InBr3 (C2/m): theory against experiment

### Cohesive energy
| source | value | notes |
|---|---|---|
| RPA, on the r²SCAN+rVV10 structure | 2.48 eV/atom | calculated |
| AFQMC, on the r²SCAN+rVV10 structure | 2.73 eV/atom | calculated |
| r²SCAN+rVV10 | 2.78 eV/atom | calculated |
| r2SCAN meta-GGA | 2.61 eV/atom | calculated |
| diffusion Monte Carlo, on the r²SCAN+rVV10 structure | 2.67 eV/atom | calculated |
| expt. | 2.59 eV per atom | heats of formation |

### Density
| source | value | notes |
|---|---|---|
| HSE06+D3 | 4.498 g/cm³ | calculated |
| PBE+D3(BJ) | 4.675 g/cm³ | calculated |
| vdW-DF-cx | 4.69 g/cm³ | calculated |
| r²SCAN+D3(BJ) | 4.703 g/cm³ | calculated |
| r²SCAN+rVV10 | 4.76 g/cm³ | calculated |
| expt. | 4.74 g/cm³ | 298 K |
| expt. | 4.75 g/cm³ | - |

### Volume
| source | value | notes |
|---|---|---|
| HSE06+D3 | 32.65 Å³/atom | calculated |
| PET-MAD (a learned potential that was trained on r²SCAN), at its own relaxed structure and not DFT's | 32.68 Å³/atom | calculated |
| MACE-MPA-0+D3(BJ) (machine-learned potential) | 31.42 Å³/atom | calculated |
| DFT (PBE) | 37.77 Å³/atom | calculated |
| HSE06 hybrid DFT | 36.66 Å³/atom | calculated |
| PBE+D3(BJ) | 31.48 Å³/atom | calculated |
| r2SCAN meta-GGA | 33.09 Å³/atom | calculated |
| DFT (PBEsol) | 32.61 Å³/atom | calculated |
| PET-OMat-S+D3(BJ) (machine-learned potential) | 31.49 Å³/atom | calculated |
| r²SCAN0 | 32.86 Å³/atom | calculated |
| rVV10 | 31.61 Å³/atom | calculated |
| PBE0 | 36.63 Å³/atom | calculated |
| DFT-LDA | 29.15 Å³/atom | calculated |
| rev-vdW-DF2 | 31.4 Å³/atom | calculated |
| expt. | 30.33 Å³/atom | diffraction |

### Formation energy
| source | value | notes |
|---|---|---|
| optB88-vdW | -0.83 eV/atom | calculated |
| HSE06 hybrid DFT | -0.976 eV/atom | calculated |
| r2SCAN meta-GGA | -1.024 eV/atom | calculated |
| PBE0 | -0.982 eV/atom | calculated |
| vdW-DF2 | -0.798 eV/atom | calculated |
| DFT (PBE) | -0.844 eV/atom | calculated |
| r²SCAN+D3(BJ) | -1.228 eV/atom | calculated |
| rVV10 | -1.093 eV/atom | calculated |
| PET-OMATPES (a learned potential that was trained on r²SCAN), at its own relaxed structure and not DFT's | -1.025 eV/atom | calculated |
| DFT (PBEsol) | -0.829 eV/atom | calculated |
| r²SCAN0 | -1.093 eV/atom | calculated |
| SCAN | -0.968 eV/atom | calculated |
| DFT-LDA | -1.152 eV/atom | calculated |
| PBE+D3 | -0.829 eV/atom | calculated |
| expt. | -428.9 kJ/mol, or -1.111 eV/atom | formation enthalpy, 298.15 K |
| expt. | -429 kJ/mol, or -1.11 eV/atom | formation enthalpy, 298 K |
| expt. | -97.2 kcal/mol, or -1.05 eV/atom | formation enthalpy, 298 K |
| expt. | -411.1 kJ/mol, or -1.065 eV/atom | formation enthalpy, 298 K |